1. cubic TlCl (thallous chloride) in Fm3̄m: PBE volume 35 Å³/atom; vs observed: TlCl (Pm-3m): volume = 29.68 Å³/atom (diffraction)
2. monoclinic Sn₂PbSiGe₄ in Pm: LDA volume 26 Å³/atom
3. tetragonal TiTaRuCo in P4mm: CHGNet 0.3.0 (machine-learned potential) volume 15 Å³/atom
4. tetragonal AlGaB₂P₄ in P4̄2m: PET-OMAD-S+D3(BJ) (machine-learned potential) volume 15 Å³/atom
5. monoclinic RbMg₄YSb₄ in P2/m: PBEsol volume 29 Å³/atom
6. Ru4GeSn3 in R3: AM05 volume 16 Å³/atom
7. rock-salt zinc(II) oxide in Fm3̄m: PBE+D3 volume 10 Å³/atom; vs observed: ZnO (P63mc): volume = 11.80 Å³/atom (diffraction)
8. orthorhombic LiAg₃O₂ in Ibam: PBEsol+D3 volume 13 Å³/atom; vs observed: volume = 14.10 Å³/atom (diffraction)
9. In2Ga2Sb3P in Fmm2: PBEsol volume 29 Å³/atom
10. cubic cesium lead tribromide: PET-OMAD-S (machine-learned potential) volume 41 Å³/atom; vs observed: volume = 40.45 Å³/atom (diffraction)
11. orthorhombic ZrHf₂O₆ in C222: PBEsol volume 25 Å³/atom
12. tetrataenite (FeNi): PET-OMat-S (machine-learned potential) volume 11 Å³/atom; vs observed: volume = 11.49 Å³/atom (diffraction)
13. monoclinic ordered Ge₀.₃₇₅Sn₀.₅Si₀.₁₂₅ in Cm: SevenNet-l3i5 (machine-learned potential) volume 29 Å³/atom
14. zinc-blende aluminium phosphide in F4̄3m: PET-OMat-S (machine-learned potential) volume 21 Å³/atom
15. Mn3As2 in C2/m: r2SCAN (remark: doubtful) volume 17 Å³/atom
16. trigonal ZrTa₂C₃ in P3̄m1: PET-OMAD-S (machine-learned potential) volume 11 Å³/atom